Calculated properties

When a (110) slab of Li1 Nd2 Si2 [P4/mbm, #127] is calculated with DFT (r2SCAN), the work function is 2.73 eV.
We ran the study of a defect in HSE06 (with r2SCAN's lattice and size correction) on substitutional indium on the beryllium site in Be3 Te4 Zn1 [P-43m, #215] and found that its defect's donor level by HSE06, below the conduction-band bottom is 0.58 eV, its defect's acceptor level by HSE06, above the valence-band top is 2.17 eV and its defect's deepest level by HSE06, from the nearer band edge is 0.58 eV.
We ran DFT (r2SCAN) on Cu2 Li1 Rh1 [Cmmm, #65] and found that its volume is 12.3 Å³ per atom.
We ran RPBE on the (112) surface of ScNiGa5 [P4/mmm] (remark: relaxed again to a volume 8% larger than its try's) and found that its adsorption energy of H by RPBE is -0.09 eV, its adsorption energy of OH by RPBE is -0.39 eV and its adsorption energy of H less that of OH by RPBE is 0.30 eV.
We ran DFT (r2SCAN) on iron trigallide (FeGa3) [P42/mnm, #136] and found that its volume is 15.5 Å³ per atom. Measurements on FeGa3 (P42/mnm) find a volume of 16.12 Å³/atom (diffraction).
When Ca2 Mn1 O6 Ta1 [P21/m, #11] is calculated with DFT (r2SCAN), the volume is 11.8 Å³ per atom.
We ran G0W0 from r2SCAN on Hg1 Mg3 Te4 [P-43m, #215] and found that its computed band gap by G0W0 is 2.49 eV.
We ran the study of doping limits (r2SCAN, against HSE06's band edges) on In1 Sc1 Te3 [Fddd, #70] and found that its p-type doping limit above the valence-band top is 0.20 eV.